Calculated properties

## Zr₃Ge₃N₈ in No. 146, (0001) in-plane biaxial strain of +2.4%
HSE06@PBE results
computed band-gap energy: 2.00 eV

## ordered GaAs₀.₆Sb₀.₄ in No. 160, (112̄0) in-plane biaxial strain of +3.6%
PBEsol results
computed band-gap energy: 0.00 eV
lab value: GaAs0.6Sb0.4 (alloy, F-43m): band gap 0.95 eV (298 K, E0 transition; flash-evaporated films and bulk samples, optical measurement)

## ZrSi₄GeN₈ in No. 82
HSE06@PBE results
computed band-gap energy: 3.82 eV

## A-La₂O₃, under uniaxial strain of -1% in the [0001] direction
HSE06@PBE results
computed band-gap energy: 5.74 eV
lab value: unstrained La2O3 (P-3m1): band gap 6.0 eV

## GaP
PBE0 results
computed band-gap energy: 3.02 eV
lab value: band gap 2.26 eV (300 K)

## BaSrOTe in P4/mmm
GW (G0W0@PBE) results
computed band-gap energy: 2.05 eV

## Sn₃Cu in No. 194, fixed CuIn₃ cell
r2SCAN+D3(BJ) results
computed band-gap energy: 0.00 eV

## CeLaB₆C₆ in No. 160
PBEsol results
computed band-gap energy: 0.00 eV

## Cu₅Ni₃ in No. 10, (010) in-plane biaxial strain of -1.5%
PBE results
computed band-gap energy: 0.00 eV

## WZrN in No. 156
SCAN results
computed band-gap energy: 0.00 eV

## LiInBr2I2 in P2/m, +2% biaxial strain in the (100) plane
r2SCAN+D4 results
computed band-gap energy: 1.79 eV

## Sn2Ge3SiN8 in C2/m
HSE06@PBE results
computed band-gap energy: 2.12 eV